Simulation summary

At the PBEsol level, WCu (P4/nmm) shows a computed electronic band gap of 0.0 eV.
At the MACE-MPA-0 (machine-learned potential) level, scandium gallium nitride (Sc<sub>2</sub>GaN<sub>3</sub>) (#71) shows a softest optical mode frequency at q = 0 (negative if unstable) of 73.13 cm^-1.
At the PBE level, ruthenium germanide (Ru<sub>2</sub>Ge<sub>3</sub>) (#139) shows a mean atomic volume of 15 Å³/atom. In the lab, Ru2Ge3 (Pbcn) shows a volume of 15.11 Å³/atom (diffraction).
At the PBEsol level, TiSiC2 (P-4m2) shows a Debye temperature from elastic constants of 591.2 K.
According to PET-OMAD-S (machine-learned potential), Al<sub>2</sub>PSb (#166) has a B<sub>0</sub> of 80 GPa.
According to PBEsol, PtS (P42/mmc) (+1% uniaxial strain along [001]) has a C33 of 326.9 GPa, a C44 of 31.26 GPa, an E<sub>strained</sub> − E<sub>unstrained</sub> of 1.045 meV atom⁻¹, a σ<sub>uniaxial</sub> (tensile > 0) of 1.884 GPa, a VRH Poisson's ratio of 0.391 and a polycrystalline longitudinal sound velocity of 4.337 km/s.
According to MACE-MPA-0+D3(BJ) (machine-learned potential), C<sub>2</sub>GeSi (#187) (strained +2.25% in shear between [11-20] and [0001]) (remark: doubtful: it relaxed to a cell whose proportions differ from the given one's by over 8%) has an E<sub>strained</sub> − E<sub>unstrained</sub> of -0.049 meV atom⁻¹ and a τ<sub>shear</sub> of -0.032 GPa.
At the PBE level, lithium silver chloride (Li<sub>3</sub>AgCl<sub>4</sub>) (#221) shows a mean atomic volume of 19 Å³/atom.